Computed values

[a hybrid's calculation of manganese's light (HSE06 ΔSCF on r²SCAN+U's structure, scaled to measurement)] olivine-type CaYGaO4, ion: Mn2+: Eem(Mn²⁺) = 1.7 eV
[DFT (r2SCAN)] HfGe2 in Cmcm, point defect H_i (remark: in a cell of 12 atoms): interstitial hydrogen binding energy = -1.19 eV, relaxation volume Ω_rel of an interstitial hydrogen atom = 5.1 Å³